DFT results

Co3NiFe8 (space group Pm-3m) | GGA-PBEsol | elastic stiffness constant C44: 17.78 GPa | largest local spin magnetic moment μ_spin: 2.678 Bohr magnetons
Li2MgNb2O7 (space group I4/mmm) | GGA-PBEsol | formation energy per atom: -2.51 eV atom⁻¹
KO3Br (space group R3m) | GGA-PBEsol | volume per atom: 16.6 Å³/atom [experimental value: volume 16.95 Å³/atom (diffraction)]
Cd2STe (space group P6_3mc) | GGA-PBEsol | lowest q = 0 optical phonon frequency ν_opt (minus sign if imaginary): 20.89 cm^-1
Cs2AuCuO2 (space group C2/m) | r²SCAN | hole effective mass (harmonic mean over directions): 0.582 m_e
HfSi2C3 (space group P3m1) | DFT-LDA | calculated band gap: 0.00 eV
ScTaO4 (space group P-4m2) | DFT-LDA | density: 7.908 g/cm^3 | nearest-neighbor distance averaged over all atoms: 2.008 Å | a-axis lattice constant: 3.462 Å | cell length c: 5.079 Å | ⟨d⟩ from the Sc site to its 8 NNs: 2.197 Å
Cs3Mn2O2F7 (space group C2/c) | PBE+U | a-axis lattice constant: 6.413 Å | unit-cell parameter b: 11.03 Å | cell length c: 15.51 Å | cell angle beta (conventional cell): 92.50 degrees